First-principles data

Compound, Space group, Case, Functional, Remark, Result, observed
Br2Cl2CsLu, R3m, under 1 GPa, HSE06@PBE, -, computed lowest direct band-gap energy E_dir 5.902 eV, -
α-GeTe, -, -, HSE12, -, computed lowest direct band-gap energy E_dir 1.123 eV, -
Pb2Sn2MgS5, R3m, -, HSE06, -, computed lowest direct band-gap energy E_dir 0.573 eV, -
ordered Ge0.25Si0.75, P-4m2, -, WC, -, computed lowest direct band-gap energy E_dir 0.529 eV, -
Hf2S5SeSn, P3m1, "(0001) biaxial strain, ε = +3%", rev-vdW-DF2, -, computed lowest direct band-gap energy E_dir 1.435 eV, -
MgS, P6_3mc, -, LDA, -, computed lowest direct band-gap energy E_dir 3.329 eV, -
Mo4Te7Se, Cm, "-3.6% biaxial strain in the (100) plane, other dimensions held", HSE06@PBE, -, computed lowest direct band-gap energy E_dir 1.146 eV, -
CS14, R-3m, under 4 GPa, evGW0@r2SCAN, -, computed lowest direct band-gap energy E_dir 4.052 eV, -
PbTi3O7, P21/m, -1% uniaxial strain along [100], HSE06, -, computed lowest direct band-gap energy E_dir 3.639 eV, -
ordered Hf0.75Ti0.25Se2, -, 2D form, GW (G0W0@r2SCAN), -, computed lowest direct band-gap energy E_dir 1.555 eV, -
K4CuAgSbBi, Cm, +1.5% uniaxial strain along [001], r2SCAN, -, computed lowest direct band-gap energy E_dir 1.465 eV, -
MgMoN2, P63/mmc, +1.5% biaxial strain in the (0001) plane, GW (G0W0@PBEsol), -, computed lowest direct band-gap energy E_dir 2.033 eV, -
Cu2MgO2Se2Sr2, I4/mmm, under 8 GPa, PBEsol, -, computed lowest direct band-gap energy E_dir 1.711 eV, -
CsMgNaPb, Ama2, +1.5% strain applied along the [001] axis, mTASK, -, computed lowest direct band-gap energy E_dir 1.067 eV, -
Rb2PbI4, C2/m, -, HSE06, -, computed lowest direct band-gap energy E_dir 3.348 eV, -
Cu2MoTe4, I-42m, -, M05-2X, -, computed lowest direct band-gap energy E_dir 2.964 eV, -
Sr4N2FBr, R-3m, -, AM05, -, computed lowest direct band-gap energy E_dir 1.836 eV, -
TiSiC2, P63mc, -, B3LYP, -, computed lowest direct band-gap energy E_dir 2.115 eV, -
AlCuS2, R-3m, -, LDA, -, computed lowest direct band-gap energy E_dir 2.558 eV, AlCuS2 (I-42d): band gap 3.6 eV (direct)
S2Sb2Se, I4_1md, -, LDA, -, computed lowest direct band-gap energy E_dir 1.566 eV, "S2Sb2Se (alloy, Pnma): band gap 1.42 eV (film, optical transmission)"
ordered GaSb0.5P0.5, Pmc2_1, -, r2SCAN, -, computed lowest direct band-gap energy E_dir 0.522 eV, -
AgAlS2, Pna21, -, DD-RSH-CAM, -, computed lowest direct band-gap energy E_dir 4.043 eV, "AgAlS2 (I-42d): band gap 3.13 eV (single crystal, room-temperature gap)"
Ga3N2P, R3, -, PBEsol, doubtful: the gap is so narrow that the bands may be crossed or inverted, computed lowest direct band-gap energy E_dir 0.143 eV, -
NaRhS2, R3m, -, HSEsol+SOC, -, computed lowest direct band-gap energy E_dir 2.128 eV; directionally averaged hole effective mass (harmonic mean) 1.498 m₀, -
Cu2GeSe3, Cmc2_1, "(010) biaxial strain, ε = -1%", HSE06, -, computed lowest direct band-gap energy E_dir 0.983 eV; ΔE vs. the undeformed cell 1.589 meV/atom; average in-plane stress (tensile positive) -1.085 GPa, unstrained Cu2GeSe3 (Imm2): band gap 0.78 eV (direct)
Cd2Pb3S8Sn3, Pmm2, +1.5% strain applied along the [100] axis, HSE06, -, computed lowest direct band-gap energy E_dir 0.240 eV, -
stannite Cu2HgSe4Sn, -, "(001) biaxial strain, ε = -1.2%", HSE06, -, computed lowest direct band-gap energy E_dir 0.340 eV, "unstrained Cu2HgSe4Sn (tetragonal, I-42m): band gap 0.17 eV"
C12H8AgN5O3, C2, -, r2SCAN+D3(BJ), -, computed lowest direct band-gap energy E_dir 1.913 eV, -
AlS, P-3m1, -, revPBE0, -, computed lowest direct band-gap energy E_dir 3.873 eV, -
pyrochlore Ca2O7Ta2, -, +0.5% strain applied along the [110] axis, DD-RSH-CAM, -, computed lowest direct band-gap energy E_dir 4.550 eV, -
Ca3V2O8, C2/m, "-2.25% uniaxial strain along [010], other dimensions held", HSE06, -, computed lowest direct band-gap energy E_dir 5.271 eV, "unstrained Ca3V2O8 (R3c): band gap 3.55 eV (powder, UV-vis diffuse reflectance)"
ordered K0.5Rb0.5LaO2, P-6m2, -, DSH, -, computed lowest direct band-gap energy E_dir 6.578 eV, -